* lithium vanadium molybdenum oxide (Li5V2Mo3O10) (P-1): r2SCAN+U+rVV10 largest atomic moment 1.67 μB, magnetisation 0.00 T, lead of parallel spins over the best other order -187 meV per magnetic atom
* Sc3RhN (P4/nmm): r²SCAN magnetic moment 0.0 μB per atom
* strontium silver tin telluride (SrAg2SnTe4) (I-42m): r2SCAN+rVV10 magnetic moment 0.0 μB per atom
* Na3Ru2O6 (Cm): r²SCAN largest atomic moment 1.23 μB, magnetisation 0.00 T, size of the spin polarisation at Fermi level 0.0 %, lead of parallel spins over the best other order -5.3 meV per magnetic atom
* manganese ruthenium bromide (MnRuBr6) (R-3): r2SCAN+U+rVV10 density 5.19 g/cm³, energy above competing phases 67 meV/atom, states at Fermi level 0.56 per eV per atom
* CsAg2F7 (Cmce): HSE calculated least direct gap 2.93 eV
* lithium copper tantalum selenide (Li2CuTaSe4) (P-42m): HSE formation energy -1.0 eV per atom
* cesium tetrabromopalladate(II) (I4/mmm): HSE calculated least direct gap 2.86 eV
* NbBe2Si2N5 (P3m1): r²SCAN calculated least direct gap 2.14 eV
* orthorhombic BTO: r2SCANh magnetic moment 0.0 μB per atom
* RuNiLaBaO6 (R3): GGA-PBEsol volume 12 Å³ per atom
* iron gallium arsenide (Fe3GaAs) (P-6m2): GGA-PBE magnetic moment 1.1 μB per atom
* potassium cobalt hydride (K2CoH7) (P3m1), spin-restricted: r²SCAN formation energy -0.2 eV per atom
* lithium vanadium oxide (Li5V4O9) (Cm): r2SCAN+U magnetic moment 0.1 μB per atom
* AlB2-type gadolinium diboride: r²SCAN formation energy -0.5 eV per atom
* silver manganese fluoride (AgMnF4) (P-1): GGA-PBE formation energy -1.9 eV per atom
* barium manganese oxide (BaMnO2) (P3121): r²SCAN spin polarisation of a current along its best direction 0.0 %, largest altermagnetic splitting 0.00 eV, mean altermagnetic splitting 0.000 eV
* potassium thorium oxide (K4Th3O8) (C2/m): GGA-PBE density 5.34 g/cm³, energy above competing phases 97 meV/atom, cohesive energy 5.91 eV/atom
* aluminum chromium sulfide (Al2Cr2S5) (R-3m): r²SCAN density 3.00 g/cm³, energy above competing phases 33 meV/atom, cohesive energy 4.28 eV/atom, states at Fermi level 0.15 per eV per atom
* Pt3Cu9Al4 (P-43m): GGA-PBE volume 13 Å³ per atom
* sodium tetrahydrogallate (I-4): r²SCAN formation energy -0.1 eV per atom
* MnS·H2O (Pmmn): r2SCAN+rVV10 formation energy -1.0 eV per atom
* intermetallic Au5In (R32): r²SCAN calculated band gap 0.0 eV
* Bi2Sb2Te3 (R-3m): r2SCAN+D4 formation energy -0.2 eV per atom
* barium copper scandium sulfide (BaCuScS3) (Cmcm): GGA-PBE volume 22 Å³ per atom
* ThRu3Si2 (P6/mmm), compare: mixture: LDA against the same mixture energy in LDA above the mixture of its competing phases 47 meV per atom
* AgHgVO4 (Cmcm): r²SCAN magnetic moment 0.0 μB per atom
* Sr3CaMg2As4 (Cm): r2SCAN+rVV10 formation energy -1.3 eV per atom
* niobium vanadium fluoride (NbVF6) (I4/mmm): r2SCAN+U calculated band gap 0.6 eV
* intermetallic Mn2CoGa (P4122): r²SCAN largest atomic moment 3.51 μB, magnetisation 0.00 T, size of the spin polarisation at Fermi level 0.0 %, lead of parallel spins over the best other order -122 meV per magnetic atom; vs observed: Mn2CoGa (F-43m): saturation moment per atom 0.5125 μB (polycrystal, 5 K, SQUID VSM magnetisation)
* lithium molybdenum technetium oxide (Li4MoTc2O12) (Pnma): r²SCAN magnetic moment 0.0 μB per atom
* BAsO3 (P21/c): GGA-PBE volume 17 Å³ per atom